## m-hafnium oxide
DFT (PBEsol) results
V/N: 11.3 Å3/atom
experiment: volume = 11.53 Å³/atom (diffraction)

## 1T-tin disulfide, (10-10)-plane biaxial strain: +1.6%
HSE06+D3 results
softest optical mode frequency at q = 0 (negative if unstable): 199.8 cm⁻¹

## YRhPtPd (Pmmm), in the unit cell of ScRhPtPd
DFT (r2SCAN) results
intrinsic resistivity at 300 K: 14.5 μΩ·cm

## MgCoGe (P4/nmm), (001)-plane biaxial strain: -0.75%
hybrid DFT (HSE06) results
theoretical E_g: 0.00 eV

## Sn6Se5Te (C2/m), in the unit cell of Pb6Se5Te
HISS+SOC results
remark: doubtful: the gap is so narrow that the bands may be crossed or inverted
theoretical smallest direct gap: 0.131 eV

## W4S5Se3 (P3m1), at 1 GPa
CHGNet 0.3.0+D3(BJ) (machine-learned potential) results
V/N: 18.1 Å3/atom

## NaCdPO4 (I-4)
DFT (PBEsol) results
remark: without LO-TO splitting
ω_max(Γ): 993 cm⁻¹

## Pd7Fe (Fm-3m)
DFT (PBEsol) results
bulk modulus: 202 GPa

## TaMoIr2 (Cmmm)
DFT (r2SCAN) results
V/N: 15.3 Å3/atom

## C11b HfPd2
r2SCAN+D3(BJ)-ATM results
V/N: 16.7 Å3/atom

## YPd5Te (P4/mmm)
DFT (r2SCAN) results
phonon-limited basal-plane resistivity at 300 K: 36.87 μΩ·cm
phonon-induced electrical resistivity in the c direction at 300 K: 33.90 μΩ·cm
electron-phonon coupling parameter: 0.226
electronic mean free path ℓ at 300 K: 8.315 nm

## Fe8Co2GaSn (I4/mmm)
DFT (PBEsol) results
V/N: 11.7 Å3/atom